{"formula": "monoclinic (SF₃)(BF₄)", "sg": "Cc, no. 9", "observed": "(SF3)(BF4) (Pnma): volume 13.77 Å³/atom (diffraction)", "xc": "HSE06+D3", "mean atomic volume [Å^3/atom]": 15.0}
{"formula": "hexagonal ScTi₂B₆", "sg": "P6/mmm, no. 191", "xc": "r2SCAN", "volumetric mass density [g/cm^3]": 4.22, "formation energy ΔEcp relative to the most competing phases [meV atom⁻¹]": -2, "atomisation energy per atom [eV/atom]": 6.66, "DOS(EF) [per eV per atom]": 0.18}
{"formula": "monoclinic HfPd₂Au₃", "sg": "C2/m, no. 12", "xc": "r2SCAN", "electron-phonon resistivity at 300 K [μΩ·cm]": 19.5}
{"formula": "CaSn2O5", "sg": "Cmcm", "xc": "r2SCAN", "mean atomic volume [Å^3/atom]": 14.3}
{"formula": "monoclinic K₂CuCdSiAs₃", "sg": "Pm, no. 6", "xc": "an independent-particle absorption spectrum (r²SCAN, shifted to HSE06's gap)", "theoretical offset of the absorption edge above Eg [eV]": 0.48, "birefringence at 589 nm": 1.641, "optical constant n at 589 nm": 3.22}
{"formula": "tetragonal GaP", "sg": "P4₂/mnm, no. 136", "case": "temperature: 300, bands: hse06, carriers: holes, doping: 19", "xc": "phonons at Γ and the response to a field (r²SCAN)", "zero-frequency dielectric constant ε(0) given to AMSET": 10.8, "effective energy of the polar optical phonons [meV]": 48}
{"formula": "tetragonal Cu₂ZnTiTe₄", "sg": "P4̄2m, no. 111", "xc": "r2SCAN", "incompressibility [GPa]": 30}
{"formula": "BeIr2Se4", "sg": "Fd-3m", "xc": "r2SCAN", "mean atomic volume [Å^3/atom]": 19.2}